PBE+D3(BJ) gives a nanosheet of Sn$_{2}$Ge$_{2}$SeS$_{7}$ (remark: doubtful: it includes the strain energy of another functional's geometry) an E$_{f}$ of -0.3 eV per atom.
PET-OMAD-S (machine-learned potential) gives CuInSSe (P3m1) an E$_{f}$ of -0.4 eV per atom.
MACE-MPA-0 (machine-learned potential) gives a nanosheet of ScBi$_{3}$S$_{2}$Se$_{2}$Te$_{2}$ an E$_{f}$ of -0.7 eV per atom.
LDA predicts that TaWO$_{4}$ (Cmmm) has an E$_{f}$ of -2.6 eV per atom.
rev-vdW-DF2 gives a nanosheet of MgPbO$_{2}$ (P4mm) (1-layer-thick film) an E$_{f}$ of -1.8 eV per atom.
Experiment gives CaAg (Cmcm) a formation enthalpy of -56 kJ/mol (by solution calorimetry). PET-OMAD-S (machine-learned potential) gives CaAg (Cmcm) an E$_{f}$ of -0.3 eV per atom.
GGA-PBE predicts that Ti$_{2}$C (R$\bar{3}$m) has an E$_{f}$ of -0.7 eV per atom.
PET-OMat-S (machine-learned potential) gives V2W3 (C2/m) an E$_{f}$ of -0.1 eV per atom.
rev-vdW-DF2 predicts that tetragonal barium tetrafluorostannate (P4/nmm, tetragonal) has an E$_{f}$ of -3.2 eV per atom.
GGA-PBE gives Ag$_{2}$PAs$_{2}$Br (Pmn2$_{1}$) an E$_{f}$ of 0.1 eV per atom.
rSCAN predicts that TaMoN$_{2}$ (P$\bar{6}$) (remark: doubtful: it includes the strain energy of another functional's geometry) has an E$_{f}$ of -0.8 eV per atom.
SevenNet-0 (machine-learned potential) gives monoclinic InGaAl2SiO8 (Cm) an E$_{f}$ of -2.4 eV per atom.
PET-MAD-S 1.6+D3(BJ) (machine-learned potential) predicts that a sheet of CdCl2-type CdBr2 (R-3m) (1 layer) has an E$_{f}$ of -1.2 eV per atom.
GGA-PBE predicts that TiIrO$_{4}$ (Cmmm) has an E$_{f}$ of -1.9 eV per atom.
GGA-PBE gives Ni2GeSi (Pmn21) an E$_{f}$ of -0.4 eV per atom.
GGA-PBE predicts that PtGe2 (Pnnm) has an E$_{f}$ of -0.3 eV per atom.
optB88-vdW predicts that Ba$_{2}$N$_{2}$C$_{2}$S$_{2}$ICl (Pm) has an E$_{f}$ of -1.2 eV per atom.
GGA-PBE predicts that Sn$_{2}$SiGe$_{3}$ (P3m1) has an E$_{f}$ of 0.1 eV per atom.
GGA-PBEsol predicts that Li$_{2}$TaNbO$_{6}$ (R3) has an E$_{f}$ of -2.7 eV per atom.
PET-OMat-S (machine-learned potential) gives a nanosheet of W$_{2}$Mo$_{2}$SeS$_{3}$Te$_{4}$ an E$_{f}$ of -0.4 eV per atom.
PBE+D3(BJ) predicts that Al2NP (P3m1) has an E$_{f}$ of -0.8 eV per atom.
LDA gives a sheet of TaNb3S8 (remark: doubtful: it includes the strain energy of another functional's geometry) an E$_{f}$ of -1.2 eV per atom.
rSCAN gives SnSi$_{3}$ (Fmm2) (remark: doubtful: it includes the strain energy of another functional's geometry) an E$_{f}$ of 0.2 eV per atom.
GGA-PBE gives Fe$_{6}$Co$_{4}$NiPt (C2/m) (remark: doubtful: it includes the strain energy of another functional's geometry) an E$_{f}$ of 0.0 eV per atom.